At the r2SCAN level, BaHf6S8 [P-6] shows an energy of formation of -1.69 eV per atom.

According to r2SCAN+rVV10, monoclinic Rb₅Ca₂Y₅Se₁₂ [Pm] has an energy of formation of -2.06 eV per atom.

At the r2SCAN level, rock-salt PrN shows an energy of formation of -1.52 eV per atom. As measured, PrN (Fm-3m) has a formation enthalpy of -321.3 kJ/mol (powder, 298 K, oxide melt solution calorimetry).

According to PBE, VMoB4 [R3m] has an energy of formation of -0.55 eV per atom.

At the r2SCAN level, MnRuOs3 [Cmcm] shows an energy of formation of 0.00 eV per atom.

At the r2SCAN+rVV10 level, orthorhombic Tl₂Co₂Te₂Cl [Cmmm] shows an energy of formation of -0.38 eV per atom.

According to r2SCAN+U, FeMoO3 [P-1] has an energy of formation of -1.75 eV per atom.

At the r2SCAN level, MgIrAl [Pnma] shows an energy of formation of -0.61 eV per atom.

At the r2SCAN+U level, betaI-Li₂CoSiO₄ shows an energy of formation of -2.45 eV per atom.

At the r2SCAN level, monoclinic Co₂CrTe₄ [C2/m] shows an energy of formation of -0.20 eV per atom.

At the PBE level, Cs3Au3As2 [R-3m] shows an energy of formation of -0.52 eV per atom.

According to r2SCAN, tetragonal RbKLaSbO₅ [P4/nmm] has an energy of formation of -2.31 eV per atom.

According to r2SCAN, orthorhombic Sr₂Ir₂Zn [Immm] has an energy of formation of -0.36 eV per atom.

At the r2SCAN+rVV10 level, tetragonal Rb₂ThI₄Cl₂ [I4/mmm] shows an energy of formation of -1.86 eV per atom.

According to r2SCAN, monoclinic CaMn₂F₆ [C2/c] has an energy of formation of -3.31 eV per atom.

According to PBE, orthorhombic KNaO [Fddd] has an energy of formation of -1.06 eV per atom.

According to r2SCAN+rVV10, monoclinic LiVTe₂ [C2/m] has an energy of formation of -0.78 eV per atom.

According to r2SCAN, Na2ZnCo2O5 [P-3] has an energy of formation of -1.50 eV per atom.

According to r2SCAN+rVV10, monoclinic K₂GeTeS₂ [C2/m] has an energy of formation of -0.98 eV per atom.

At the r2SCAN level, hexagonal NaBeSb [P6̄m2] shows an energy of formation of -0.27 eV per atom.

According to PBE, orthorhombic ErCrB₄ [Cmmm] has an energy of formation of -0.69 eV per atom.

At the PBEsol level, rhombohedral Fe₃Co₄NiGa₂ [R3m] shows an energy of formation of -0.16 eV per atom.

At the r2SCAN+D4 level, monoclinic Hg₂OI [P2/m] shows an energy of formation of -0.36 eV per atom.

At the r2SCAN level, Cu2GaAlSe4 [P-42c] shows an energy of formation of -0.66 eV per atom.

At the PBE level, EuP2N4 [I-4] shows an energy of formation of -0.74 eV per atom.

At the PBE level, orthorhombic Rb₂SiAs₂ [Ibam] shows an energy of formation of -0.45 eV per atom.

At the r2SCAN+rVV10 level, rhombohedral Ca₃BiS₃Br₃ [R3̄m] shows an energy of formation of -1.88 eV per atom.

At the HSE06+D3 level, hexagonal Hf₂S [P6₃/mmc] shows an energy of formation of -1.14 eV per atom.

According to r2SCAN, tetragonal TlAuF₄ [I4/mcm] has an energy of formation of -1.56 eV per atom.

At the r2SCAN level, Sc2Sb [P4/nmm] shows an energy of formation of -0.90 eV per atom.

According to r2SCAN, hexagonal UPdBi [P6₃mc] has an energy of formation of -0.55 eV per atom.

According to rev-vdW-DF2, tetragonal Cs₂Se [P4/mmm] has an energy of formation of -1.07 eV per atom.